DFT results

compound & space group & case & functional & remark & result & measured \\
\hline
Ta6SnGe & Pm-3 & +1.5% biaxial strain in the (001) plane & DFT (PBEsol) & - & density of states within about 0.2 eV of the Fermi level 1.080 states/eV per atom; energy relative to the unstrained cell 6.973 meV/atom; mean in-plane stress, positive in tension 4.973 GPa & - \\
B2 ScAl & - & - & DFT (PBE) & - & density of states within about 0.2 eV of the Fermi level 0.419 states/eV per atom; mean Fermi velocity 4.526 10⁵ m/s & - \\
ordered NbTe₁.₅Se₀.₅ & P3m1 & - & DFT (PBE) & - & density of states within about 0.2 eV of the Fermi level 0.842 states/eV per atom & - \\
ordered CdS₀.₇₅Se₀.₂₅ & C2/m & - & PBE+D3 & - & density of states within about 0.2 eV of the Fermi level 0.062 states/eV per atom & - \\
PtNi₃Ge₂Si₂ & Pm & biaxially strained by +3.6% in the (100) plane, cell otherwise fixed & DFT-LDA & - & density of states within about 0.2 eV of the Fermi level 0.359 states/eV per atom & - \\
TiTaW & Imma & uniaxially strained by -2.4% along [001] & DFT (PBEsol) & - & density of states within about 0.2 eV of the Fermi level 0.920 states/eV per atom; energy relative to the unstrained cell 5.933 meV/atom; uniaxial stress, positive in tension -4.706 GPa & - \\
Pb₂ZnSn₂Te₅ & P4mm & - & DFT (PBEsol) & doubtful & density of states within about 0.2 eV of the Fermi level 0.286 states/eV per atom & - \\
CrTeO₆ & P4mm & - & WC & doubtful & density of states within about 0.2 eV of the Fermi level 0.126 states/eV per atom & - \\
HfMoC₂ & P4/mmm & fixed HfTiC₂ cell & DFT (PBE) & - & density of states within about 0.2 eV of the Fermi level 0.420 states/eV per atom; mean Fermi velocity 6.407 10⁵ m/s & - \\
Mn₂CoNiGe₂ & P6̄m2 & biaxially strained by -1.5% in the (0001) plane & DFT (r2SCAN) & - & density of states within about 0.2 eV of the Fermi level 0.529 states/eV per atom; spin polarisation near the Fermi level -32.01 %; largest spin moment on one atom 3.413 μB & - \\
bcc iron & Im3̄m & at 6 gigapascals & DFT (PBE) & - & density of states within about 0.2 eV of the Fermi level 0.933 states/eV per atom; mean Fermi velocity 4.019 10⁵ m/s; spin polarisation near the Fermi level 47.64 %; largest spin moment on one atom 2.249 μB; Drude plasma energy (mean over directions) 6.743 eV; resistivity times mean free path, ρλ (mean over directions) 5.412 10⁻¹⁶ Ω m² & Fe (Im-3m) at ambient pressure: ordered moment = 2.2 μB (for Fe, polarized neutron diffraction), plasma energy = 4.09 eV (Drude fit by eye to infrared optical constants) \\
marcasite-type chromium diantimonide & - & - & DFT-LDA & - & density of states within about 0.2 eV of the Fermi level 0.588 states/eV per atom; spin polarisation near the Fermi level -92.65 %; largest spin moment on one atom 1.960 μB & ordered moment = 1.94 μB (marcasite, for Cr, neutron diffraction) \\